| Compound | Symmetry | System | Theory | Remark | Result | lab value |
|---|---|---|---|---|---|---|
| Ga2ScY | Amm2, No. 38 | - | HSE06 hybrid DFT | - | volume 22.1 Å³ per atom | - |
| Zn2Cd3PbSe6 | Cm, No. 8 | - | HSE06 hybrid DFT | - | volume 27.5 Å³ per atom | - |
| ScIr2NiB | P4/mmm | - | HSE06 hybrid DFT | without LO-TO splitting | highest zone-center phonon 646 cm⁻¹ | - |
| lithium orthoniobate | I4/mmm, No. 139 | - | TM | - | volume 8.8 Å³ per atom | Li3NbO4 (C2/m): volume 9.39 Å³/atom (20 K, diffraction) |
| LiKSe | P-6m2, No. 187 | - | HSE06 hybrid DFT | - | calculated band gap 3.18 eV | - |
| SnHfO4 | C2/c, No. 15 | (100) biaxial strain, ε = -0.75% | HLE17 | - | calculated band gap 3.76 eV | - |
| Mg5S4Te | I-4 | - | r2SCAN meta-GGA | - | formation energy -1.52 eV per atom | - |
| RhFeSi2 | P4/mmm, No. 123 | using the FeCoSi2 cell parameters | HSE06 hybrid DFT | - | lowest optical phonon at the zone centre (negative if imaginary) 166.0 cm⁻¹ | - |